We ran rVV10 on FeSi-type RuSi (P213) (+3% uniaxial strain along [001], other dimensions held) (remark: without LO-TO splitting) and found that its highest phonon wavenumber at q = 0 (without LO–TO splitting) is 414 cm^-1.

When TlAsF4 (C2) is calculated with GGA-PBEsol, the calculated direct band gap is 4.525 eV.

When orthorhombic germanium(II) sulfide (Pnma, #62) (-1.6% [001] uniaxial strain) is calculated with rVV10, the cell volume per atom is 22.0 Å^3/atom. Measurements on unstrained GeS (Pnma) find a volume of 20.48 Å³/atom (diffraction).

We ran MACE-MPA-0 (machine-learned potential) on tetragonal HfTiNbGe (P4mm, #99) (remark: without LO-TO splitting) and found that its highest phonon wavenumber at q = 0 (without LO–TO splitting) is 235 cm^-1.

When monoclinic MgZnPbSnSe4 (P2/m, #10) (at the lattice parameters of MgZnPbSnS4) is calculated with r²SCAN, the mean distance to the closest neighbouring atom is 2.690 Å and the average distance from the Se site to its 6 nearest neighbors is 2.774 Å.

We ran vdW-DF3-opt1 on orthorhombic Zn2AsN3 (Cmc21, #36) and found that its me* is 0.16 m_e.

We ran vdW-DF-C09 on tetragonal Cs6Au4BrCl (I4/mmm, #139) and found that its cell volume per atom is 34.8 Å^3/atom.

We ran r²SCAN on trigonal CdHgBe4S6 (P3m1, #156) and found that its me* is 0.44 m_e.

When cubic Mg6PbO8 (Fm-3m, #225) is calculated with HSE, the calculated band gap is 3.82 eV.

We ran HSE on rhombohedral Cd2AlIn3O8 (R-3m, #166) and found that its polycrystalline transverse sound velocity is 2.955 km/s and its Debye temperature from elastic constants is 420.2 K.

We ran GGA-PBEsol on wurtzite mercuric selenide (P63mc, #186) and found that its lowest q = 0 optical phonon frequency ν_opt (minus sign if imaginary) is 20.30 cm^-1.

When KAgTe (P-6m2) is calculated with GGA-PBEsol, the Hill shear modulus is 14.41 GPa, the Hill Young's modulus EH is 36.87 GPa, the elastic stiffness constant C11 is 80.00 GPa, the elastic stiffness constant C12 is 40.05 GPa and the elastic stiffness constant C13 is 7.68 GPa.

We ran r2SCAN+D3(BJ) on tetragonal Ag2HOCl (P4mm, #99) and found that its calculated band gap is 0.32 eV.

When orthorhombic Co3Al2B2 (Cmmm, #65) is calculated with r²SCAN, the cell volume per atom is 9.6 Å^3/atom.

When orthorhombic GaAl2As2Sb (Imm2, #44) ((010) biaxial strain, ε = +3.6%) is calculated with r²SCAN, the lattice parameter a is 4.277 Å, the unit-cell edge length b is 12.17 Å, the cell parameter along the c axis is 6.037 Å, the density ρ is 4.177 g cm⁻³, the mean distance to the closest neighbouring atom is 2.519 Å and the distance from aluminum to the closest atom in its first coordination shell is 2.487 Å.

When tetragonal Ti4Ni4In2SbAs (I-4, #82) is calculated with r2SCAN+rVV10 (remark: doubtful), the me* is 0.68 m_e.

We ran HSE on tetragonal Sc2Ag4Cu2B (I4/mmm, #139) (at the lattice parameters of Sc2Rh4Cu2B) and found that its average DOS within approximately ±0.2 eV of the Fermi level is 0.481 states/eV per atom.

We ran vdW-DF2 on Ag3Au3H4F2 (Cm) and found that its cell volume per atom is 16.4 Å^3/atom.

We ran PET-OMat-S (machine-learned potential) on orthorhombic InGaNAs (Pmc21, #26) and found that its ΔHf is -0.14 eV atom⁻¹.

When tetragonal MgCdHg2Te4 (I-42m, #121) is calculated with GGA-PBEsol, the bulk modulus K is 40 GPa.

We ran GGA-PBEsol on rhombohedral Ca2BN2I (R-3m, #166) and found that its cell volume per atom is 19.6 Å^3/atom.

We ran PET-OMat-S (machine-learned potential) on trigonal NiCo2Sn2 (P3m1, #156) (remark: without LO-TO splitting) and found that its highest phonon wavenumber at q = 0 (without LO–TO splitting) is 283 cm^-1.

We ran r²SCAN on tetragonal HfTi2InB (P4/mmm, #123) and found that its lowest q = 0 optical phonon frequency ν_opt (minus sign if imaginary) is 111.0 cm^-1.

When B1 zirconium mononitride ((111) biaxial strain, ε = -1.5%) is calculated with PET-OMat-S (machine-learned potential), the cell volume per atom is 11.9 Å^3/atom. Measurements on unstrained ZrN (Fm-3m) find a volume of 11.99 Å³/atom (diffraction).

When monoclinic Ag4SiGeTe6 (Cm, #8) is calculated with PBE0 (remark: doubtful: the k-mesh, or the interpolation on it, may be too coarse), the calculated direct band gap is 0.606 eV.

When cubic AlN (aluminium nitride) (F-43m, #216) is calculated with DFT-LDA, the cell volume per atom is 10.3 Å^3/atom. In experiments on AlN (P63mc), the volume is 10.43 Å³/atom (diffraction).

When tetragonal MoSnS4 (I-4, #82) is calculated with PET-OMat-S (machine-learned potential), the cell volume per atom is 32.5 Å^3/atom.

We ran r²SCAN on trigonal Hf2TiSnC4 (P3m1, #156) (remark: doubtful) and found that its harmonic average of the effective mass of holes over crystal directions is 0.491 m_e.

We ran MACE-MPA-0 (machine-learned potential) on orthorhombic Ta2NbAsP2 (Amm2, #38) (-3% [001] uniaxial strain) and found that its strain energy Es is 10.65 meV atom⁻¹ and its σ_uniaxial (tensile > 0) is -7.120 GPa.

When rhombohedral RaBaSe2 (R-3m, #166) is calculated with GGA-PBEsol, the bulk modulus K is 39 GPa.

When tetragonal La2AuAl7 (P-4m2, #115) is calculated with r²SCAN, the ΔHf is -0.52 eV atom⁻¹.

When cubic RbAu (rubidium auride) (Fm-3m, #225) is calculated with r²SCAN (remark: without LO-TO splitting), the highest phonon wavenumber at q = 0 (without LO–TO splitting) is 69 cm^-1.